First-principles data

Q: What does RPBE give for CoPtAl₂ (space group #123) (biaxial ε_∥ = +1%, (001) plane)?
A: The net magnetic moment μ is 0.2 μB/atom.

Task: estimate the BLYP result for Hf₄Zr₃Mn (space group #25) (applied [001]–[010] shear of +1.12%).
Answer: net magnetic moment μ 0.4 μB/atom

Task: estimate the r2SCAN result for CaNiSnO₄ (space group #62).
Answer: net magnetic moment μ 0.3 μB/atom

Q: What does PBEsol give for LiMnF₃ (space group #148) (-1.5% (112̄0) biaxial strain, out-of-plane dimension fixed)?
A: The net magnetic moment μ is 0.0 μB/atom.

Q: What does PBEsol give for NiFe (space group C2/m) (+0.75% biaxial strain in the (100) plane)?
A: The net magnetic moment μ is 1.6 μB/atom.
Experimentally, unstrained Fe0.5Ni0.5 (alloy, Fm-3m) has a saturation moment per atom of 1.65 μB (magnetisation).

Task: estimate the PBE result for VMnB₄ (space group #47) (+2.4% (100) biaxial strain, out-of-plane dimension fixed).
Answer: net magnetic moment μ 0.3 μB/atom

Task: estimate the vdW-DF-cx result for VFe (space group Pm-3m).
Answer: net magnetic moment μ 0.4 μB/atom
In the lab, it shows a net moment of 0.41 μB/atom (roughly).

Task: estimate the r2SCAN result for Ba₃SrMn₂O₆ (space group #9).
Answer: net magnetic moment μ 0.0 μB/atom

Q: What does LAK give for K₃MoF₆ (space group #225)?
A: The net magnetic moment μ is 0.3 μB/atom.

Task: estimate the PBEsol result for Sr₂RuNbO₆ (space group #87).
Answer: net magnetic moment μ 0.1 μB/atom

Q: What does WC give for Nb₃MoO₈ (space group #65) (biaxial ε_∥ = -1%, (100) plane)?
A: The net magnetic moment μ is 0.2 μB/atom.

Task: estimate the r2SCAN result for ScCrH₂ (space group #47) (-1% [001] uniaxial strain).
Answer: net magnetic moment μ 0.6 μB/atom

Q: What does r2SCAN+rVV10 give for ordered Hf₀.₅Zr₀.₅Mn₂ (space group #186) (ferromagnetic order) (remark: doubtful)?
A: The net magnetic moment μ is 0.7 μB/atom.

Task: estimate the PBEsol result for fcc Ni.
Answer: net magnetic moment μ 0.6 μB/atom
As measured, it has a saturation moment per atom of 0.6 μB (bulk).

Task: estimate the PBE+U result for EuAl2Ge (space group Pnma).
Answer: net magnetic moment μ 1.8 μB/atom

Q: What does PBEsol give for LuFe₆Ge₃Si₃ (space group #187) (uniaxial ε_[0001] = +2.4%, ε_⊥ = 0)?
A: The net magnetic moment μ is 0.6 μB/atom.

Q: What does PBE give for RuCoNi (space group #11) (+1.5% (100) biaxial strain, out-of-plane dimension fixed)?
A: The net magnetic moment μ is 0.5 μB/atom.

Q: What does PBEsol give for Fe2InP (space group P21) (-1.6% biaxial strain in the (100) plane)?
A: The net magnetic moment μ is 0.5 μB/atom.

Task: estimate the PBE result for a two-dimensional (2D) nanosheet of MnGaAlTe₄.
Answer: net magnetic moment μ 0.6 μB/atom

Task: estimate the PBE result for TiWCN (space group #156) (-2% [0001] uniaxial strain).
Answer: net magnetic moment μ 0.2 μB/atom

Task: estimate the PBE result for MnCo2Pd (space group P4mm).
Answer: net magnetic moment μ 1.9 μB/atom

Task: estimate the PW91 result for cubic SrVO₃ (+1% (111) biaxial strain, out-of-plane dimension fixed).
Answer: net magnetic moment μ 0.0 μB/atom

Q: What does PBEsol give for LiMnS₂ (space group #166) (remark: not the ground state)?
A: The net magnetic moment μ is 1.0 μB/atom.

Q: What does PBE+U give for ScCrO₃ (space group #161)?
A: The net magnetic moment μ is 0.6 μB/atom.